DFT results

Q: What does MACE-MPA-0 (machine-learned potential) give for the magnesium cadmium oxide Mg5CdO6 (Cm)?
A: The volume is 12.0 Å³ per atom.

Task: estimate the rigid-ion Morse (force field) result for SnGe3O8 (Immm).
Answer: volume 10.0 Å³ per atom

Q: What does EAM (force field) give for FeCoPdNi (Pmmm) (+1.5% uniaxial strain along [010])?
A: The volume is 12.3 Å³ per atom.

Task: estimate the PET-OMat-S (machine-learned potential) result for the tin iron tantalum oxide Sn2FeTaO6 (P4/mmm).
Answer: volume 13.0 Å³ per atom

Q: What does GGA-PBE give for K2BaSi4 (Ima2)?
A: The volume is 30.9 Å³ per atom.

Q: What does GGA-PBEsol give for the Ni-Cu-Al compound Ni3CuAl4 (P4/mmm) (under uniaxial strain of +3% in the [001] direction)?
A: The volume is 12.1 Å³ per atom.

Task: estimate the PET-OMat-S (machine-learned potential) result for C2 Ge2 Si3 Sn1 (Cm) (under uniaxial strain of +2% in the [100] direction).
Answer: volume 17.2 Å³ per atom

Task: estimate the LDA result for the Ag-Cu-Sn compound Ag3Cu3Sn2 (Pmm2) ((001) plane strained biaxially by -2%).
Answer: volume 15.4 Å³ per atom

Q: What does GGA-PBEsol give for In2Ga3P2As3 (Imm2) (at 4 GPa)?
A: The volume is 22.5 Å³ per atom.

Task: estimate the SevenNet-l3i5 (machine-learned potential) result for the strontium titanium ruthenium oxide Sr3TiRuO7 (I4mm) ((110) plane strained biaxially by -4.5%).
Answer: volume 12.7 Å³ per atom

Task: estimate the MACE-MPA-0 (machine-learned potential) result for As1 Nb8 P7 (C2) (under uniaxial strain of +0.5% in the [100] direction).
Answer: volume 15.8 Å³ per atom

Task: estimate the SevenNet-0 (machine-learned potential) result for the platinum palladium nickel silicide PtPd2NiSi4 (Pm) ((010) plane strained biaxially by +1%).
Answer: volume 14.5 Å³ per atom

Task: estimate the GGA-PBEsol result for niobium phosphide (F-43m).
Answer: volume 21.1 Å³ per atom

Task: estimate the GGA-PBEsol result for the zirconium tantalum germanide ZrTaGe2 (Pmm2) (under uniaxial strain of -1.6% in the [010] direction).
Answer: volume 17.6 Å³ per atom

Q: What does GGA-PBE give for ZrSnSe4 (Imma)?
A: The volume is 27.7 Å³ per atom.

Q: What does GGA-PBE give for the barium lead tin oxide BaPbSn2O6 (P4/mmm) (under uniaxial strain of -0.5% in the [001] direction)?
A: The volume is 14.2 Å³ per atom.

Task: estimate the r²SCAN result for YNbCoAu (Amm2) (at 6 GPa).
Answer: volume 17.9 Å³ per atom

Task: estimate the PET-MAD-S 1.6 (machine-learned potential) result for ZrCuSi2 (P4/nmm) (-3% biaxial strain in the (001) plane).
Answer: volume 15.0 Å³ per atom

Q: What does LDA give for CsCl-type MgPd (Pm-3m)?
A: The volume is 15.0 Å³ per atom.
Experimentally, it has a volume of 15.78 Å³/atom (diffraction).

Task: estimate the PET-OMat-S+D3(BJ) (machine-learned potential) result for selenium dioxide (Pmc2_1).
Answer: volume 14.6 Å³ per atom
Experiment gives SeO2 (P42/mbc) a volume of 14.58 Å³/atom (139 K, diffraction).

Task: estimate the LDA result for cubic indium nitride.
Answer: volume 15.0 Å³ per atom
Experimentally, InN (P63mc) has a volume of 15.39 Å³/atom (diffraction).

Q: What does MACE-MPA-0 (machine-learned potential) give for the hafnium vanadium oxide HfVO4 (P-42_1m) ((001) plane strained biaxially by +1%)?
A: The volume is 11.7 Å³ per atom.

Task: estimate the GGA-PBEsol result for the sodium lanthanum hafnium oxide NaLaHf2O6 (Pmm2).
Answer: volume 13.5 Å³ per atom

Q: What does MACE-MPA-0 (machine-learned potential) give for the Au-Ag-Cd compound AuAgCd2 (Fm-3m)?
A: The volume is 19.3 Å³ per atom.
Experimentally, it has a volume of 18.35 Å³/atom (diffraction).